Crystal & Symmetry & experiment & Functional & Remark & Result \\
\hline
AcSn2Br7 & No. 36 & - & DFT-HSE06 & - & theoretical minimum vertical gap between the valence and conduction bands 3.86 eV \\
NaClO4 & No. 88 & NaClO4 (orthorhombic, Cmcm): density 2.5 g/cm³ (single crystal) & PBE0 & - & theoretical minimum vertical gap between the valence and conduction bands 8.41 eV; mass density 2.55 g/cm³ \\
ZnAsO2Cl & P21 & - & HSE06+D3 & - & theoretical minimum vertical gap between the valence and conduction bands 4.66 eV; mass density 4.06 g/cm³; E_compound − E_competing phases 66 meV/atom \\
Mn5Se4Br2 & No. 5 & - & r²SCAN+rVV10 & - & theoretical minimum vertical gap between the valence and conduction bands 2.21 eV \\
rock-salt LaP & - & - & DFT-HSE06 & - & theoretical minimum vertical gap between the valence and conduction bands 0.49 eV \\
La2SnCl2 & No. 164 & - & DFT-HSE06 & - & theoretical minimum vertical gap between the valence and conduction bands 1.05 eV \\
SrLuInBr6 & P312 & - & DFT-PBE & - & theoretical minimum vertical gap between the valence and conduction bands 3.61 eV \\
VBr3 & C2/c & - & r²SCAN+U+rVV10 & - & theoretical minimum vertical gap between the valence and conduction bands 1.40 eV \\
LiPbInO4 & No. 74 & - & DFT-HSE06 & - & theoretical minimum vertical gap between the valence and conduction bands 2.59 eV \\
NiFeS4 & P21/c & - & DFT-HSE06 & - & theoretical minimum vertical gap between the valence and conduction bands 2.61 eV; mass density 4.63 g/cm³ \\
NiFeScO4 & No. 74 & - & DFT-PBE & - & theoretical minimum vertical gap between the valence and conduction bands 0.95 eV \\
TcBr3 & No. 193 & - & r²SCAN+rVV10 & - & theoretical minimum vertical gap between the valence and conduction bands 0.11 eV \\
PbSnO3 & No. 160 & PbSnO3 (phase not stated): density 8.1 g/cm³; PbSnO3 (Fd-3m): band gap 2.8 eV (powder, UV-vis diffuse reflectance) & r²SCANh & - & theoretical minimum vertical gap between the valence and conduction bands 4.04 eV; mass density 9.07 g/cm³; E_compound − E_competing phases 73 meV/atom \\
ZnTaO3F & No. 2 & - & DFT-HSE06 & - & theoretical minimum vertical gap between the valence and conduction bands 5.97 eV \\
Bi3AlO6 & R-3 & - & r²SCAN+D4 & - & theoretical minimum vertical gap between the valence and conduction bands 1.97 eV \\
NaGaH4 & I-4 & - & DFT-HSE06 & - & theoretical minimum vertical gap between the valence and conduction bands 6.62 eV \\
Tl2HgSnTe4 & I-42m & - & DFT-HSE06 & - & theoretical minimum vertical gap between the valence and conduction bands 1.01 eV \\
LiAsF6 & No. 148 & - & DFT-HSE06 & - & theoretical minimum vertical gap between the valence and conduction bands 8.46 eV \\
CsRaBiThO6 & No. 129 & - & DFT-r2SCAN & - & theoretical minimum vertical gap between the valence and conduction bands 2.23 eV \\
DyBi2O4Cl & No. 123 & - & DFT-HSE06 & 4f levels left out & theoretical minimum vertical gap between the valence and conduction bands 2.73 eV \\
Li3AsSe4 & No. 121 & - & DFT-HSE06 & - & theoretical minimum vertical gap between the valence and conduction bands 2.45 eV; mass density 3.57 g/cm³; E_compound − E_competing phases 10 meV/atom \\
chalcopyrite CdGeP2 & I-42d & band gap 1.72 eV & DFT-HSE06 & - & theoretical minimum vertical gap between the valence and conduction bands 1.75 eV \\
Ac2MoH6 & Fm-3m & - & DFT-HSE06 & - & theoretical minimum vertical gap between the valence and conduction bands 1.37 eV \\
LuPO4 & I41/a & LuPO4 (I41/amd): band gap 8.27 eV (approximate) & DFT-HSE06 & - & theoretical minimum vertical gap between the valence and conduction bands 7.91 eV \\